First-principles data

formula & space group & system & method & remark & result & measured \\
\hline
Mg6Al7 & #166 & - & DFT (r2SCAN) & - & volume 19 Å³/atom & - \\
Ti2V3C4 & #12 & - & DFT (r2SCAN) & - & volume 10 Å³/atom & - \\
Li5AlCl8 & #65 & - & GW (G₀W₀@r²SCAN) & - & calculated band gap 8.7 eV & - \\
Na2BaSi2O6 & P21 & - & DFT (r2SCAN) & - & density 3.60 g/cm³; energy above competing phases 8 meV/atom; cohesive energy 5.64 eV/atom & - \\
ordered ThAs0.2P0.8 & #71 & - & DFT (r2SCAN) & - & net magnetic moment 0.0 μB/atom & - \\
Sc2GeN & P63/mmc & - & r²SCAN+rVV10 & - & density 4.81 g/cm³; energy above competing phases 101 meV/atom; cohesive energy 5.81 eV/atom; states at Fermi level 0.26 per eV per atom & - \\
Tl4SiS4 & #9 & (10-1) surface plane & DFT (r2SCAN) & - & surface energy 0.1 J/m2 & - \\
SmRu2Si2 & I4/mmm & - & PBEsol+DMFT at 600 K with a fixed double counting, paramagnetic & 4f levels left out; 4f moments left out & paramagnet's gap by DMFT 0.0 eV; mass enhancement by DMFT 1.06; electronic heat capacity coefficient γ by DMFT, per formula unit 5.7 mJ/(mol K²); instantaneous local moment by DMFT 1.428 μB; lasting local moment by DMFT 0.05 μB & - \\
Co3ZnB2 & #12 & (11-2) surface plane & DFT (r2SCAN) & - & work function 4.8 eV & - \\
Zr2Fe3Al & P63/mmc & - & DFT (r2SCAN) & - & magnetisation μ0M in r2SCAN 0.00 T & - \\
rutile (titanium dioxide) & - & - & r²SCAN+U & - & formation energy -3.3 eV/atom & formation enthalpy = -226 kcal/mol (rutile, 298 K) \\
Li2CdGeS4 & #82 & - & hybrid DFT (HSE06) & - & calculated band gap 3.8 eV & Li2CdGeS4 (Pmn21): band gap = 3.15 eV \\
half-Heusler ZrCoSb & F-43m & - & DFT (r2SCAN) & - & shear modulus 86 GPa; Young's modulus 216 GPa & Young's modulus = 207 GPa (sound velocities) \\
MgHg2CdTe4 & #121 & - & r²SCAN+rVV10 & - & net magnetic moment 0.0 μB/atom & - \\
Li3Cu13 & Im-3m & (211) surface & DFT (r2SCAN) & - & surface energy 1.5 J/m2 & - \\
HfAu4 & I4/m & - & DFT (r2SCAN) & - & formation energy -0.4 eV/atom & - \\
sodium superoxide & #64 & - & DFT (r2SCAN) & - & formation energy -0.9 eV/atom & NaO2 (cubic, Fm-3m): formation enthalpy = -260.7 kJ/mol, or -0.9007 eV/atom (298 K) \\
Ge4Te3S & Pc & - & r²SCAN+rVV10 & - & net magnetic moment 0.0 μB/atom & - \\
CoInSn & #62 & (010) surface plane & DFT (r2SCAN) & - & work function 4.3 eV & - \\
Pd2InO4 & I41/a & (112) surface & r²SCAN+rVV10 & - & surface energy 1.9 J/m2 & - \\
Cs3HSe2O8 & #12 & (001) surface plane & DFT (r2SCAN) & - & ionization energy 5.7 eV & - \\
BaNi2Ga5 & #71 & - & DFT (r2SCAN) & - & shear modulus 49 GPa; Young's modulus 118 GPa & - \\
BaB2Se6 & #64 & - & DFT (r2SCAN) & - & net magnetic moment 0.0 μB/atom & - \\
Sr6N3HBr2 & P-3m1 & - & hybrid DFT (HSE06) & - & calculated least direct gap 2.91 eV & - \\
Ca2CoIrO6 & #14 & (10-1) surface plane & DFT (r2SCAN) & - & surface energy 1.3 J/m2 & - \\
In2Te2Se & Cc & - & r²SCAN+rVV10 & - & shear modulus 13 GPa; Young's modulus 32 GPa & - \\
silver aluminate & #194 & - & hybrid DFT (HSE06) & - & calculated least direct gap 4.08 eV; calculated band gap with spin-orbit coupling 2.87 eV & AgAlO2 (orthorhombic β, Pna21): band gap = 2.95 eV \\
Sb4Te3Se3 & Cm & - & r²SCAN+rVV10 & without spin-orbit coupling & calculated band gap 0.2 eV & Sb2Se1.5Te1.5 (alloy): optical gap = 0.09 eV (optical properties) \\
Mg3Se2S & #9 & - & DFT (r2SCAN) & - & net magnetic moment 0.0 μB/atom & - \\
Au2ZnGa2 & #164 & - & DFT (r2SCAN) & - & density 11.15 g/cm³; energy above competing phases 61 meV/atom; cohesive energy 2.97 eV/atom; states at Fermi level 0.24 per eV per atom & - \\
MnGa6 & #11 & (10-1) surface plane & DFT (r2SCAN) & - & surface energy 0.7 J/m2 & - \\
MnCoAs & #62 & - & DFT (r2SCAN) & - & net magnetic moment 1.0 μB/atom & - \\